| compound | space group | system | theory | remark | result | experimental value |
|---|---|---|---|---|---|---|
| scrutinyite (PbO2) | - | +1% axial strain along [100] at fixed cross-section | PET-OMAD-S+D3(BJ) (machine-learned potential) | without LO-TO splitting | ω_max(Γ) 591 cm⁻¹ | unstrained PbO2 (P42/mnm): highest zone-centre phonon 653 cm⁻¹ (Raman) |
| triclinic Nb2VFe3Ir3Ni3 | P-1, #2 | - | SevenNet-l3i5 (machine-learned potential) | - | K_0 240 GPa | - |
| cubic Nb | Im-3m, #229 | uniaxially strained by -0.75% along [001] | PET-MAD-S 1.6 (machine-learned potential) | - | average volume per atom 18 A^3/atom | unstrained Nb (Im-3m): volume 18.56 Å³/atom (diffraction) |
| PbBi2TiO6 | R3 | - | HSEsol | - | calculated VBM–CBM gap 2.9 eV | - |